Simulation summary

Task: estimate the r²SCAN+rVV10 result for RbNbTe3 (Pnna).
Answer: volume 34 Å³ per atom

Task: estimate the HSE06 hybrid DFT result for LiBeGeO3 (P-1).
Answer: volume 11 Å³ per atom

Task: estimate the r2SCAN meta-GGA result for Mg5Hg3F12 (P-31m).
Answer: volume 17 Å³ per atom

Task: estimate the r2SCAN meta-GGA result for orthorhombic chromium monoboride.
Answer: volume 8 Å³ per atom
As measured, it has a volume of 8.55 Å³/atom (diffraction).

Task: estimate the r2SCAN meta-GGA result for CsIrS2 (P63/mmc).
Answer: volume 22 Å³ per atom

Task: estimate the r2SCAN meta-GGA result for (H3O)HSO4 (P-1).
Answer: volume 10 Å³ per atom
Measurements on (H3O)HSO4 (P21/c) find a volume of 9.63 Å³/atom (160 K, diffraction).

Task: estimate the r2SCAN meta-GGA result for KNiAu3(CN)6 (P312).
Answer: volume 18 Å³ per atom

Q: What does r2SCAN meta-GGA give for BaCu2Cd(CN)6 (C2/m)?
A: The volume is 20 Å³ per atom.

Q: What does r2SCAN meta-GGA give for Lu3AuAl5 (P-62m)?
A: The volume is 20 Å³ per atom.

Q: What does r2SCAN meta-GGA give for yttrium manganate (P2_1/m)?
A: The volume is 11 Å³ per atom.
Experimentally, YMnO3 (P63cm) has a volume of 12.52 Å³/atom (200 K, diffraction).

Task: estimate the r²SCAN+U result for Li3MnCr2O6 (P-1).
Answer: volume 9 Å³ per atom

Q: What does r2SCAN meta-GGA give for V4O5 (I4/m)?
A: The volume is 10 Å³ per atom.

Task: estimate the r²SCAN+U result for GaTiF6 (P-1).
Answer: volume 13 Å³ per atom

Task: estimate the r²SCAN0 result for cubic CsSrCl3 (Pm-3m).
Answer: volume 36 Å³ per atom

Q: What does r2SCAN meta-GGA give for LaZnAs2 (P4/nmm)?
A: The volume is 22 Å³ per atom.

Q: What does r²SCAN+rVV10 give for PdTeBr6 (C2/c)?
A: The volume is 31 Å³ per atom.

Q: What does r2SCAN meta-GGA give for PtBi2 (Pnnm)?
A: The volume is 27 Å³ per atom.
Experiment gives PtBi2 (Pa-3) a volume of 25.09 Å³/atom (diffraction).

Q: What does r2SCAN meta-GGA give for KNbSe2 (P6_3/mmc) (non-spin-polarized)?
A: The volume is 23 Å³ per atom.
In experiments on KNbSe2 (P63/mmc), the volume is 22.34 Å³/atom (diffraction).

Q: What does r2SCAN meta-GGA give for LiW2BO8 (Pc)?
A: The volume is 12 Å³ per atom.

Q: What does DFT (PBE) give for dilithium tungstate (Fd-3m)?
A: The volume is 11 Å³ per atom.
Experimentally, Li2WO4 (C2/c) has a volume of 10.36 Å³/atom (diffraction).

Task: estimate the r2SCAN meta-GGA result for K2GdAlTe4 (I-42m).
Answer: volume 35 Å³ per atom

Q: What does r2SCAN meta-GGA give for Li8Ga3 (R-3m)?
A: The volume is 16 Å³ per atom.

Q: What does DFT (PBE) give for Y2Mg5Pt5Sn3 (P3m1)?
A: The volume is 22 Å³ per atom.

Task: estimate the r2SCAN meta-GGA result for NaLiRu2O6 (R-3).
Answer: volume 10 Å³ per atom